compound  space group  case  experiment  functional  remark  result
monoclinic PbMoS2Se2  No. 8  -  -  rev-vdW-DF2  -  mean Pb-site bond distance (CN = 6) 2.959 Å
MnFe3  C2/m  +4.5% uniaxial strain along [001], other dimensions held  -  PBE  -  average DOS within approximately ±0.4 eV of the Fermi level 1.220 states/eV per atom; largest single-site spin moment (m_max) 2.073 μB; uniaxial stress (tension positive) 17.71 GPa
indium monosulfide (InS)  -  ultrathin sheet  -  r2SCAN  -  m_e* 0.26 m0
cubic La3Al  No. 221  -  -  PBE+D3(BJ)  -  average DOS within approximately ±0.2 eV of the Fermi level 1.246 states/eV per atom
InAgO  Cmme  -  -  PBEsol  -  average DOS within approximately ±0.2 eV of the Fermi level 0.104 states/eV per atom
orthorhombic gallium antimonide (GaSb)  No. 71  -  -  PBEsol  doubtful: it includes the strain energy of another functional's geometry  energy difference ΔE with respect to the zincblende phase 137.4 meV per atom
hexagonal ordered ZnS0.5Se0.5  No. 186  under biaxial strain of +1% in the (0001) plane  -  PBE  -  unit cell dimension a 3.989 Å; cell length c 12.87 Å; crystallographic density D_x 4.527 g/cm^3; mean nearest-neighbour distance 2.397 Å; smallest first-neighbour distance of sulfur 2.356 Å; largest S–ligand distance in the first coordination shell 2.412 Å
ordered GeSe0.5Te0.5  -  ultrathin sheet, uniaxial strain of +1% in the sheet plane, transverse to the shortest primitive vector  -  r²SCAN+rVV10  -  in-plane lateral strain -0.400 %
Cu2InGaO4  C2/m  -1% uniaxial strain along [001]  -  r2SCAN  -  m_e* 0.47 m0
RbAuTe2  P63/mmc  on the lattice of RbYTe2  -  PBEsol  -  average DOS within approximately ±0.2 eV of the Fermi level 1.186 states/eV per atom
tetragonal AgCuIn4  No. 97  under biaxial strain of -1% in the (110) plane  -  PBEsol  -  average DOS within approximately ±0.2 eV of the Fermi level 0.374 states/eV per atom; avg. in-plane stress (+ = tension) -0.712 GPa
orthorhombic Sr3Al2Sn2  No. 71  under biaxial strain of +4.5% in the (001) plane  unstrained Sr3Al2Sn2 (Immm): volume 31.21 Å³/atom (diffraction)  MACE-MPA-0 (machine-learned potential)  -  average volume per atom 34 Å3/atom
WMo2Si6  C222  -1% uniaxial strain along [100]  -  PBEsol  -  lowest optical phonon frequency at Γ (imaginary shown as negative) 170.3 cm^-1
hexagonal Cs3FeZn2F9  No. 194  -  -  PBE+U  -  unit cell dimension a 6.238 Å; cell length c 14.87 Å
rhombohedral MgPbSSe  No. 160  under biaxial strain of -0.8% in the (11-20) plane  -  PBEsol  -  calculated energy band gap 0.7 eV
CoPt2Ni  P3m1  -3% biaxial strain in the (0001) plane  -  PBEsol  -  average volume per atom 13 Å3/atom